GaZr5 (P4/mmm, no. 123) was studied in r²SCAN, where its ωp equals 4.21 eV, its √⟨v_F²⟩ equals 3.64 ×10⁵ m/s, its resistivity–mean free path product (ρλ) equals 10.9 ×10⁻¹⁶ Ω m², its smallest intraband plasma frequency equals 3.15 eV, its maximum plasma energy ħω_p equals 4.65 eV and its product of bulk resistivity and mean free path (ρ0λ) along the optimal axis equals 8.82 ×10⁻¹⁶ Ω m². SnY6As2Te3 (C2/m, no. 12) was studied in r2SCAN+rVV10, where its abs. cross section per particle volume (small sphere in water, 400–700 nm) equals 13 μm²/μm³ and its abs. cross section per particle volume (small sphere in water, 700–1350 nm) equals 10 μm²/μm³. Within r2SCAN+rVV10, Sn2NaAs2 (R-3m, no. 166) is found to have a tin 5s density of states at the Fermi energy per eV per tin atom of 0.15, a tin 5p density of states at the Fermi energy per eV per tin atom of 0.16, an arsenic 4s density of states at the Fermi energy per eV per arsenic atom of 0.009 and an arsenic 4p density of states at the Fermi energy per eV per arsenic atom of 0.41. Within r²SCAN, NiBaSi (P213, no. 198) is found to have a wavelength at the reflectance minimum of 400 nm and a R at the reflectance dip of 35 %. Within r²SCAN, UEu2CaO6 (P21/c, no. 14) is found to have a calculated VBM-to-CBM gap of the insulating spin channel of 4.04 eV. Within r²SCAN, Zr2MgGe2 (P4/mbm, no. 127) is found to have an abs. cross section per particle volume (small sphere in water, 400–700 nm) of 12 μm²/μm³ and an abs. cross section per particle volume (small sphere in water, 700–1350 nm) of 4.7 μm²/μm³. Na5P3O10 (C2/c, no. 15) was studied in r²SCAN, where its electron effective mass at 3° from [101] equals 0.49 mₑ and its effective electron mass m*e (⊥ to that direction) equals 0.54 mₑ. C24H30Dy2O18P6 (P-1) was studied in r2SCAN+rVV10 shifted to the HSE06 gap, where its zero-frequency electronic refractive index equals 1.70, its ε_inf equals 2.88, its index of refraction n for 589 nm light equals 1.73, its double refraction at long wavelengths equals 0.180, its birefringence (λ = 589 nm) equals 0.203 and its reciprocal dispersive power equals 32. BaS3 (Aea2) was studied in HSE, where its calculated smallest direct gap equals 2.11 eV and its calculated fundamental gap including spin–orbit effects equals 2.12 eV. Experiment gives BaS3 (P-421m) an optical gap of 2.6 eV (give or take 0.1, at room temperature, from a Tauc plot of transmittance, on a polycrystalline film) and a band gap of 2.51 eV (nanostructure, diffuse reflectance). Zn6PtMg2 (P-3m1, no. 164) was studied in r²SCAN, where its EFG tensor eigenvalue Vzz for Mg equals 1.14 ×10²¹ V/m², its Mg quadrupolar asymmetry parameter ηQ equals 0.00, its Mg quadrupolar coupling magnitude equals 5.48 MHz, its Mg NQR frequency ν_NQR (highest line) equals 1.64 MHz, its EFG tensor eigenvalue Vzz for Zn equals -4.09 ×10²¹ V/m² and its Zn quadrupolar asymmetry parameter ηQ equals 0.86. Within HSE, Na3LaY2Te6 (C2/m) is found to have a calculated band gap of 1.92 eV. Within r²SCAN, SrAu2In2 (P4/nmm) is found to have a density of states at the Fermi level of 0.43 per eV per atom.